formula; symmetry; method; result; measured
Pd7AuGe2; I4/mmm; r2SCAN; mean imaginary part of the interband dielectric function from 800 to 2500 nm 36; -
Ti4CrCo10Ge5; R-3m; r2SCAN; "mean Bader effective charge Q_B of Ti 1.36 e; mean Bader effective charge Q_B of Cr 0.77 e; mean Bader effective charge Q_B of Co -0.45 e; mean Bader effective charge Q_B of Ge -0.34 e"; -
CaNi4Sn; F-43m; r2SCAN; "Ni 3d orbital occupancy per atom 8.9; centroid of the occupied Ni 3d PDOS (E_F = 0) -1.75 eV; Sn 5s orbital occupancy per atom 1.6; centroid of the occupied Sn 5s PDOS (E_F = 0) -8.15 eV; Sn 5p orbital occupancy per atom 3.1; centroid of the occupied Sn 5p PDOS (E_F = 0) -3.86 eV"; -
NiP₄O₁₁ (nickel ultraphosphate); P2₁/c; r2SCAN+U; formation enthalpy -2.2 eV per atom; -
Ca₁₃Mg₂; P1̄; r2SCAN; volume 40 Å^3/atom; -
CeReB4; Pbam; r2SCAN; "unscreened Drude plasma frequency ħω_p 2.07 eV; energy of the lowest plasmon mode 19.50 eV; percentage of solar radiation absorbed by an opaque slab 50 %; VLT (10 nm film) 25 %; width of the photon-energy range with hyperbolic dispersion 0.00 eV; mean imaginary part of the interband dielectric function from 800 to 2500 nm 29"; -
VFePt₂; Pmmn; r2SCAN; "elastic constant C44 94.6 GPa; elastic constant C55 71.3 GPa; elastic constant C66 87.8 GPa"; -
Sc6MnIr5; Cmmm; r2SCAN; "N_3d(E_F) of Sc in states/(eV·Sc atom) 0.19; N_3d(E_F) of Mn in states/(eV·Mn atom) 0.20; N_5d(E_F) of Ir in states/(eV·Ir atom) 0.26"; -
Ac₂H₂SeS; P3̄m1; r2SCAN; "hole eff. mass (ab plane) 1.7 m0; hole effective mass along [001] 1.4 m0"; -
Hf2ZnAl2; C2/m; r2SCAN; "L* (CIELAB colour) 76; CIELAB a* (+ red, − green) -1; color parameter b* 6; CIELAB chroma C* 6"; -
CoNi₃; P6₃/mmc; r2SCAN; "reflectance (λ = 450 nm) 68 %; reflectance (λ = 550 nm) 72 %; reflectance (λ = 633 nm) 71 %; reflectance (λ = 650 nm) 71 %"; -
Hf₂NbGa; P4/mmm; r2SCAN; "position of the reflectivity dip 560 nm; dip reflectivity R_dip 47 %"; -
BaAg(SeO₄)₂; P1̄; r2SCAN; "elastic constant C45 1.0 GPa; elastic constant C46 -1.8 GPa; elastic constant C56 -11.9 GPa"; -
low-temperature monoclinic barium bismuthate; P2₁/c; GW (G0W0@r2SCAN); computed band-gap energy 0.8 eV; -
Y₂Ir₃Ge₅; Ibam; r2SCAN; "elastic constant C44 73.0 GPa; elastic constant C55 37.5 GPa; elastic constant C66 71.7 GPa"; -
Ti₄Ni₂O; Fd3̄m; r2SCAN; volume 13 Å^3/atom; volume 12.98 Å³/atom (diffraction)